| Compound | Symmetry | Case | Theory | Remark | Result | measured |
|---|---|---|---|---|---|---|
| Zn2SSe | R3m | (11-20) surface, 3.9 Å film | LDA | - | ionization potential (IP) 5.93 eV | - |
| Zn5SeTe4 | R3m | (11-20) surface, 4.2 Å film | r²SCAN | - | electron affinity 2.83 eV | - |
| WMoSi4 | - | (100) film, about 8 Å thick ({001} on the underlying tetragonal axes), with As for the outermost Si | r²SCAN | - | average DOS within approximately ±0.2 eV of the Fermi level 0.707 states/eV per atom | - |
| Sc2InY3Al6N12 | P31m, #157 | - | GGA-PBE | - | enthalpy of mixing ΔH_mix from the P3m1 end members InYAl2N4 and ScYAl2N4 3.470 meV per atom; direction-averaged hole mass mh (harmonic mean) 1.083 m_e | - |
| ordered Ta0.5Nb0.5C | R-3m, #166 | (10-10) facet, film thickness 3.6 Å | r²SCAN | - | average DOS within approximately ±0.2 eV of the Fermi level 0.452 states/eV per atom | - |
| Li2TaSbO6 | R-3 | - | GGA-PBEsol | - | cell parameter a 5.172 Å; length of lattice vector c 13.64 Å; density 6.506 g/cm3; average nearest-neighbor distance 1.968 Å; shortest interatomic contact 1.964 Å | - |
| NaMgF3 (sodium magnesium trifluoride) | Pnma, #62 | (001) facet, film thickness 10.7 Å | r²SCAN | - | electron affinity 1.56 eV | - |
| CuFeI4 | P2/m, #10 | sheet, 1L nanosheet | LDA | - | work function φ 5.46 eV | - |
| MgCd2HgSe4 | Cm, #8 | (010) facet, film thickness 8.6 Å | HSE06@PBE | - | ionization potential (IP) 6.33 eV | - |
| Pb4SnSeTeS3 | Imm2, #44 | - | PET-MAD-S 1.6 (machine-learned potential) | - | maximum zone-centre vibrational frequency of the computational cell 216.2 1/cm | - |
| W2Mo | P-3m1, #164 | (10-10) facet, film thickness 15.4 Å | GGA-PBE | doubtful: it includes the strain energy of another functional's geometry | surface energy γ 3.36 J m⁻² | - |
| Ag2CdTiO4 | P-3m1 | Ga substituting for Ti, 1 in 4 | GGA-PBEsol | - | substitution energy E_sub 2.83 eV | - |
| SnSeS | Imma, #74 | - | r²SCAN | - | calculated band gap Eg 0.74 eV | SnSeS (alloy, P-3m1): band gap 1.59 eV (nanostructure, diffuse reflectance) |
| KBiS2 (potassium bismuth disulfide) | P4/mmm, #123 | (110) facet, film thickness 17.8 Å | GGA-PBE | doubtful: it includes the strain energy of another functional's geometry | surface energy γ -0.27 J m⁻² | - |
| Si3N4 (trisilicon tetranitride) | - | (0001) film, about 7 Å thick, with phosphorus in place of the outermost nitrogen | HSE06@PBE | - | ionization potential (IP) 6.72 eV | - |
| Mg3PAs | Pmm2, #25 | neutral As-on-P antisite defect (As_P), 30-atom host supercell, chemical potentials taken from the elemental phases | GGA-PBEsol | - | defect formation energy 0.08 eV | - |